monoclinic C2H12F6N6Ti (space group C2/m), +2.4% equibiaxial strain in (001); G0W0+BSE; refractive index n at 589 nm with electron-hole interaction 1.469
trigonal Ca2 Cd1 O2 S2 Zn1 (space group P3m1); HSE06+BSE; refractive index n at 589 nm with electron-hole interaction 2.420
GaSH (space group P1); G0W0+BSE; refractive index n at 589 nm with electron-hole interaction 2.408
ZnAl2SnO6 (space group R3), R3 order with 23% unlike pairs; HSE06+BSE; refractive index n at 589 nm with electron-hole interaction 1.916
paraelectric thiourea (CH4N2S), 8 GPa; HSE06+BSE; refractive index n at 589 nm with electron-hole interaction 2.250
orthorhombic C1 N1 (space group Pnnm); HSE06+BSE; refractive index n at 589 nm with electron-hole interaction 2.292; vs experimental value: C1 N1 (Pbca): refractive index 1.462 (film, at 670 nm, 100 K, two-laser interferometry)
rhombohedral Al1 Ga2 La1 O6 (space group R-3); HSE06+BSE; refractive index n at 589 nm with electron-hole interaction 1.931
PbCl2-type cadmium fluoride, +1% equibiaxial strain in (010); HSE06+BSE; refractive index n at 589 nm with electron-hole interaction 1.723; vs experimental value: unstrained CdF2 (C1 (fluorite), Fm-3m): refractive index 1.56 (at 589 nm)
rhombohedral CaZrO3 (calcium zirconate) (space group R-3c); HSE06+BSE; refractive index n at 589 nm with electron-hole interaction 2.164; vs experimental value: CaZrO3 (orthorhombic perovskite, Pnma): refractive index 2.05 (at 589 nm, least principal value)
orthorhombic SrHfO3 (strontium hafnate) (space group Cmcm), +2% strain along [100], no Poisson relaxation; HSE06+BSE; refractive index n at 589 nm with electron-hole interaction 1.798
hexagonal zinc sulfide; G0W0+BSE; refractive index n at 589 nm with electron-hole interaction 2.537; vs experimental value: ZnS (phase not stated): refractive index 2.35 (visible to near-IR)
tetragonal O5 Sc2 Sr2 (space group P4/mmm); HSE06+BSE; refractive index n at 589 nm with electron-hole interaction 2.070
Ruddlesden-Popper strontium orthostannate (space group I4/mmm), under uniaxial strain of -3% in the [110] direction; HSE06+BSE; refractive index n at 589 nm with electron-hole interaction 2.019
orthorhombic AgCNS (space group Pnnm), +1% equibiaxial strain in (001); HSE06+BSE; refractive index n at 589 nm with electron-hole interaction 2.144
monoclinic Hf1 In2 O7 Si1 (space group Cm), under uniaxial strain of -0.8% in the [001] direction; G0W0+BSE; refractive index n at 589 nm with electron-hole interaction 1.920
tetragonal Na2 Se4 Sn1 Zn1 (space group I-42m); G0W0+BSE; refractive index n at 589 nm with electron-hole interaction 2.819